DFT results

When 1T-SnS2 (+0.8% biaxial strain in the (0001) plane) is calculated with PBE+D3(BJ), the E(ε) − E(0) is 1.231 meV per atom and the average in-plane normal stress (+ tensile, − compressive) is 1.137 GPa. We ran MACE-MPA-0 (machine-learned potential) on NaIn (Pm-3m) and found that its volume per atom is 27.7 Å^3/atom. In the lab, NaIn (Fd-3m) shows a volume of 24.63 Å³/atom (diffraction). We ran GGA-PBEsol on ThTi2O6 (C2/c) (-0.5% uniaxial strain along [010]) (remark: without LO-TO splitting) and found that its ω_max(Γ) is 721 cm^-1. As measured, unstrained ThTi2O6 (brannerite (monoclinic), C2/m) has a highest zone-centre phonon of 765 cm⁻¹ (ceramic, Raman spectroscopy). We ran MACE-MPA-0 (machine-learned potential) on AlGaNAs (Pmm2) (remark: doubtful: it relaxed to a cell whose proportions differ from the given one's by over 8%) and found that its volume per atom is 16.2 Å^3/atom. We ran PET-OMat-S (machine-learned potential) on CsNiFeAs2 (I-4m2) and found that its volume per atom is 22.4 Å^3/atom. When a two-dimensional crystal of SnGeSe4 is calculated with GGA-PBE, the unit-cell parameter a is 3.748 Å, the lattice constant b is 6.505 Å, the mean NN distance is 2.626 Å and the height difference Δz between the highest and lowest atoms is 3.139 Å. We ran TASK on thallium bismuth selenide (TlBiSe2) (R-3m) and found that its hole effective mass (harmonic mean over directions) is 0.213 m₀. We ran mBJ on lithium iron fluoride (LiFeF4) (I41/amd) (at 7.5 GPa) (remark: not the ground state; doubtful) and found that its hole effective mass (harmonic mean over directions) is 2.410 m₀. When a two-dimensional crystal of GeTe is calculated with HSE06@PBE, the computed lowest direct bandgap is 1.182 eV. We ran MACE-MPA-0 (machine-learned potential) on lutetium aluminum niobium oxide (LuAlNb2O8) (Cm) and found that its formation energy from the elements is -3.06 eV atom⁻¹. When AlB2-type ZrB2 (P6/mmm) is calculated with rev-vdW-DF2, the volume per atom is 10.2 Å^3/atom. Measurements on it find a volume of 10.18 Å³/atom (diffraction). We ran rigid-ion Morse (force field) on Al2O3 (R3m) and found that its volume per atom is 8.8 Å^3/atom. Experiment gives Al2O3 (R-3c) a volume of 8.47 Å³/atom (diffraction). We ran MACE-MPA-0 (machine-learned potential) on TiNbO4 (I-4m2) (+1.6% uniaxial strain along [110]) and found that its volume per atom is 12.5 Å^3/atom. When lutetium tantalum oxide (LuTaO4) (Pc) is calculated with LDA, the hole effective mass (harmonic mean over directions) is 2.436 m₀, the isotropic shear modulus μ (Hill approximation) is 73.64 GPa, the Young's modulus (Voigt–Reuss–Hill average) is 193.4 GPa, the Hill-averaged Poisson ratio is 0.313 and the aggregate compressional wave velocity VP is 5.201 km s⁻¹. When strontium lead oxide (SrPbO3) (P3m1) is calculated with SCAN (remark: doubtful: it includes the strain energy of another functional's geometry), the formation energy from the elements is -1.75 eV atom⁻¹. In experiments on SrPbO3 (Pnma), the formation enthalpy is -949.4 kJ/mol (powder, 298.15 K, isoperibol solution calorimetry in 6M HCl). We ran GGA-PBE on Sc2CuSnN4 (P-6m2) and found that its volume per atom is 13.6 Å^3/atom. We ran LDA on CuPt-ordered GaInP2 and found that its volume per atom is 22.3 Å^3/atom. When Sn3SiO8 (P2) is calculated with MACE-MPA-0 (machine-learned potential), the isotropic shear modulus μ (Hill approximation) is 94.38 GPa, the Young's modulus (Voigt–Reuss–Hill average) is 244.9 GPa, the Hill-averaged Poisson ratio is 0.297, the aggregate compressional wave velocity VP is 7.162 km s⁻¹, the transverse acoustic velocity vT in polycrystalline form is 3.847 km s⁻¹ and the Debye temperature from elastic wave velocities is 573.0 K. We ran r²SCAN on Ni2Pt2Co2RuMn (P4/mmm) and found that its density of states within about 0.4 eV of the Fermi energy is 0.753 states/eV per atom, its spin polarization ratio near the Fermi energy is -18.77 % and its maximum atom-resolved spin moment is 3.685 Bohr magnetons. When AlGa2PAs2 (Pm) is calculated with SevenNet-0 (machine-learned potential), the formation energy from the elements is -0.43 eV atom⁻¹. We ran LDA on tungsten selenide (WSe2) (Pnma) and found that its volume per atom is 20.2 Å^3/atom. Experimentally, WSe2 (P63/mmc) has a volume of 20.26 Å³/atom (diffraction). When manganese cobalt nitride (Mn2Co2N) (Cmmm) (+1% uniaxial strain along [100]) is calculated with GGA-PBEsol, the density of states within about 0.2 eV of the Fermi energy is 0.763 states/eV per atom, the spin polarization ratio near the Fermi energy is 20.44 %, the maximum atom-resolved spin moment is 2.537 Bohr magnetons, the E(ε) − E(0) is 0.504 meV per atom and the uniaxial normal stress (compression negative) is 1.407 GPa. We ran GGA-PBE on intermetallic IrCo (C2/m) and found that its volume per atom is 12.8 Å^3/atom. We ran EAM (force field) on Cu3Al5 (Pm) (-1.2% biaxial strain in the (001) plane) and found that its volume per atom is 13.2 Å^3/atom.